DFT results

B1WC gives a Bi$_\text{V}$ center in ScVO$_{4}$ in #15 (1/4 substitution) a computed widest DOS gap near the Fermi level E$_{F}$ of 3.428 eV and a computed highest occupied to lowest unoccupied eigenvalue gap of 3.428 eV. Experimentally, undoped ScVO4 (I41/amd) has an optical gap of 3.49 eV (77 K, lowest band of the luminescence excitation spectrum).
HSE06 predicts that a neutral V$_\text{Sr}$ center (site 2 of 2) in Sr$_{4}$N$_{2}$BrI in #166 (32-atom supercell) has a computed widest DOS gap near the Fermi level E$_{F}$ of 1.271 eV, a computed highest occupied to lowest unoccupied eigenvalue gap of 0.050 eV, a net spin magnetic moment per cell of 2 μB and a highest spin magnetic moment among all atomic sites of 0.631 μB.
PBE0 gives Rb$_{2}$I$_{2}$Cl$_{11}$F in #1 (middle pair) (remark: doubtful: the cells may differ in a second way, such as a distortion that only some of them made, so their differences needn't come from the stated change) a computed widest DOS gap near the Fermi level E$_{F}$ of 3.472 eV and a computed highest occupied to lowest unoccupied eigenvalue gap of 3.472 eV.
PBEsol predicts that a neutral Cl vacancy in RbMnCl3 in Pm-3m (40-atom cell) (remark: doubtful: the run may have ended in a false, metastable or unconverged electronic or spin state) has a computed widest DOS gap near the Fermi level E$_{F}$ of 2.081 eV and a computed highest occupied to lowest unoccupied eigenvalue gap of 0.000 eV.
PBEsol predicts that a neutral Cl$_\text{i}$ center in Cs$_{2}$ThCl$_{6}$ in #164 (27-atom supercell) has a computed widest DOS gap near the Fermi level E$_{F}$ of 4.245 eV and a computed highest occupied to lowest unoccupied eigenvalue gap of 0.000 eV.
HSE06 predicts that a Te$_\text{S}$ center in hexagonal ZnS (x_Te = 12.5%) has a computed widest DOS gap near the Fermi level E$_{F}$ of 2.606 eV and a computed highest occupied to lowest unoccupied eigenvalue gap of 2.606 eV. When undoped ZnS (2H, P63mc) is measured, the band gap is 3.91 eV (2 K, gap at Gamma).
DD-PBE0 predicts that a neutral Cd interstitial in CdHg2Zn3S6 in P3m1 (48-atom cell) has a computed widest DOS gap near the Fermi level E$_{F}$ of 0.940 eV and a computed highest occupied to lowest unoccupied eigenvalue gap of 0.940 eV.
sX-LDA gives a Pt$_\text{Li}$ center in ferroelectric LiNbO$_{3}$ in #161 (1/14 substitution) (remark: doubtful) a computed widest DOS gap near the Fermi level E$_{F}$ of 1.340 eV. Experimentally, undoped LiNbO3 (R3c) has a band gap of 4.0 eV (approximate).
SCAN gives LaAlTa2O8 in Cm a computed widest DOS gap near the Fermi level E$_{F}$ of 3.796 eV and a computed highest occupied to lowest unoccupied eigenvalue gap of 3.796 eV.
WC predicts that a Rh$_\text{Zr}$ center in c-Zr$_{3}$N$_{4}$ (x_Rh = 16.7%) (remark: doubtful: the moment doesn't fit the electron count, so bands are partly filled on this k-mesh) has a computed widest DOS gap near the Fermi level E$_{F}$ of 0.330 eV and a computed highest occupied to lowest unoccupied eigenvalue gap of 0.000 eV. Experimentally, undoped Zr3N4 (cubic Th3P4 type, I-43d) has a band gap of 1.6 eV (direct; spectroscopy combined with theory, soft X-ray spectroscopy).
LDA (VWN) predicts that a neutral S vacancy (site 1 of 3) in Hg2Zn2S3Se in Pm (32-atom cell) has a computed widest DOS gap near the Fermi level E$_{F}$ of 0.975 eV and a computed highest occupied to lowest unoccupied eigenvalue gap of 0.975 eV.
HSE06 gives a Sb$_\text{P}$ center in Ag$_{3}$PS$_{4}$ in #31 (1/4 substitution) a computed widest DOS gap near the Fermi level E$_{F}$ of 1.881 eV and a computed highest occupied to lowest unoccupied eigenvalue gap of 1.881 eV. Experiment gives undoped Ag3PS4 (Pmn21) a band gap of 2.43 eV (powder, diffuse reflectance).